First-principles data

According to PBEsol, TiNbN2 (P-6m2) has a lowest q = 0 optical phonon frequency ν_opt (minus sign if imaginary) of 202.3 cm^-1, a ρ_ph(300 K) in the ab plane of 27.88 micro-ohm cm, an e-ph resistivity at 300 K (I ∥ c) of 56.98 micro-ohm cm, a total EPC strength λ of 0.419 and a mean free path of electrons at 300 K of 4.179 nm.

According to LDA, TaVC₂ (P-6m2) (cell parameters taken from TaNbC₂) has an electronic density of states near the Fermi level (within about 0.2 eV) of 1.079 states/eV per atom, an average v_F of 2.524 10⁵ m/s and a max. atomic spin moment m_s of 0.000 μ_B.

According to PBEsol, CaCN2 (R-3m) (at 8 GPa) has a V/N of 13.0 Å3/atom. In the lab, CaCN2 (R-3m) at ambient pressure shows a volume of 14.54 Å³/atom (diffraction).

At the PET-OMat-S (machine-learned potential) level, antifluorite Li₂Se (Fm-3m) ((111) plane strained biaxially by -1%) shows a V/N of 17.7 Å3/atom. Experiment gives unstrained Li2Se (Fm-3m) a volume of 18.05 Å³/atom (diffraction).

At the vdW-DF2 level, C15 CaIr₂ shows an electronic density of states near the Fermi level (within about 0.2 eV) of 1.072 states/eV per atom.

At the PBE level, AlMo₃ (P4/mmm) shows a C44 of 79.87 GPa, an isotropic Poisson ratio (VRH) of 0.341, a longitudinal sound velocity v_l (polycrystalline) of 6.106 km s⁻¹, a shear sound speed (polycrystalline) of 3.003 km s⁻¹ and a Debye temperature derived from elastic moduli of 402.0 K.

At the PBE level, MgAu (P4/nmm) (on the lattice of TiAu) shows an electronic density of states near the Fermi level (within about 0.2 eV) of 0.315 states/eV per atom and an average v_F of 9.560 10⁵ m/s.

At the PET-OMAD-S (machine-learned potential) level, ZnGeN2 (R-3m) shows a Hill-averaged shear modulus G_H of 102.4 GPa, a polycrystalline Young's modulus (Hill) of 264.7 GPa, a C11 of 454.9 GPa, a C12 of 124.1 GPa, a C13 of 80.89 GPa and a C33 of 432.4 GPa.

According to PET-OMat-S (machine-learned potential), LiHgAs (F-43m) has a lowest q = 0 optical phonon frequency ν_opt (minus sign if imaginary) of 106.2 cm^-1.

According to LDA, Na₃ScIn₂S₆ (C2/m) has a V/N of 19.9 Å3/atom.

At the PBEsol level, Pb₂MgSe₂Te (I4/mmm) shows a V/N of 27.5 Å3/atom.

According to PBE, Pt₂Si (I4/mmm) (+0.75% [100] uniaxial strain) has a V/N of 15.9 Å3/atom. When unstrained Pt2Si (I4/mmm) is measured, the volume is 15.49 Å³/atom (diffraction).

According to PBEsol, half-Heusler ZrPtGe (cell parameters taken from TiPtGe) has a mean NN distance of 2.563 Å and an average Zr-site bond length (4 nearest neighbors) of 2.563 Å.

At the PBEsol level, ordered InP₀.₅As₀.₅ (I-42d) shows a formation energy per atom of -0.20 eV per atom.

At the PBEsol level, ordered In₀.₅Ga₀.₅P (P4/mmm) shows a bulk elastic modulus of 89 GPa.

At the PBEsol level, BaSi4 (I4/mmm) shows a formation energy per atom of -0.20 eV per atom.